compound; symmetry; case; experiment; functional; remark; theoretical band gap [eV]
gallium aluminum phosphide Ga₂AlP₃; I4̄m2; -; -; DFT (PBE); -; 1.6
ScInN2; P4/mmm; -1% uniaxial strain along [110]; -; r²SCAN0; -; 2.6
barium lead tin oxide BaPbSn₂O₆; Amm2; under biaxial strain of +1.6% in the (001) plane, other dimensions fixed; -; PW91; -; 0.3
BiAsSeTe2; -; sheet, on the lattice of BiSbSeTe2; -; DFT (PBEsol); -; 0.3
La2Cu2Ag; P4/mbm; -; -; DFT (PBE); -; 0.0
Sb₂S₃; Pnma; +1.5% [010] uniaxial strain; unstrained Sb2S3 (orthorhombic stibnite, Pnma): band gap 1.7 eV (single crystal, optical absorption); PBE0; -; 2.5
GeC₅; P3m1; -; -; GW (G0W0@PBE); -; 1.9
half-Heusler PtTiGe; -; -; -; AM05; -; 0.9
ZrWAl6; C2/m; +2% biaxial strain in the (001) plane, other dimensions held; -; DFT (PBEsol); -; 0.0
cubic perovskite MgKF₃; -; (110) biaxial strain, ε = +1%; -; HSE06@PBE; -; 9.1
tin titanium tantalum oxide Sn₂TiTaO₆; Pmm2; (001) biaxial strain, ε = +2%; -; rSCAN; -; 0.0
Sn₃GeO₄; Cm; -; -; HSE06@PBE; -; 1.0
Pb2SeTe; P3m1; -; PbSe0.5Te0.5 (alloy, Fm-3m): band gap 0.3 eV (300 K, optical gap); RPBE; -; 1.3
titanium platinum selenide TiPtSe₄; P3̄m1; (0001) biaxial strain, ε = +1%; -; DFT-LDA; -; 0.0
cadmium zinc selenide CdZn₂Se₃; P3m1; -; -; GW (G0W0@PBE); doubtful: differences from other cells or methods may come from unequal k-meshes, smearings or other settings; 1.4
Zn₂SeTe; P3m1; -; ZnSe0.5Te0.5 (alloy, F-43m): band gap 2.3 eV; GW (G0W0@PBE); -; 1.2
InGa5P3As3; Cm; -0.75% biaxial strain in the (001) plane; -; HSE06@PBE; -; 1.5
Al₂PAs; P3m1; strained +1.2% in shear between [0001] and [11̄00]; -; DFT (PBE); -; 1.7
Hf3S5Se; -; sheet; -; HSE06@PBE; -; 1.8
vanadium zirconium selenide VZrSe₄; -; two-dimensional crystal, biaxially strained in plane by +1.2%; -; DFT (PBEsol); -; 0.0
ZB GaAs; -; -; band gap 1.4 eV (cubic, 298 K); GW (G0W0@PBE); -; 1.0
ScSbSe2Te; -; sheet; -; HSE06+D3(BJ); -; 1.0
In₂Ge₄O₁₁; P1̄; -; -; r²SCAN+rVV10; -; 1.6
alpha-Ta5Si3; I4/mcm; started as Fmmm; band gap 0 eV (metallic, no gap); DFT (PBE); -; 0.0